Calculated properties

CaSnS<sub>2</sub> in P4/mmm, +1.5% biaxial strain parallel to (001) / SevenNet-0 (machine-learned potential) / volume: 24.9 Å³/atom
RhSb in P6<sub>3</sub>/mmc / BEEF-vdW / volume: 19.8 Å³/atom [experimental value: RhSb (Pnma): volume 18.26 Å³/atom (diffraction)]